formula  space group  case  functional  average volume per atom [Å³ per atom]  lab value
LaLi2In  Fm-3m  -  DFT-r2SCAN  23  -
Sr2Pb2ZrSnTi2O12  I4mm, no. 107  biaxially strained by -3% in the (110) plane  DFT-PBEsol  12  -
rock-salt LaSb  Fm-3m, no. 225  external pressure of 2 GPa  DFT-r2SCAN  34  LaSb (Fm-3m) at ambient pressure: volume 33.93 Å³/atom (diffraction)
BaPbTeSe  R3m, no. 160  -  DFT-PBE  37  -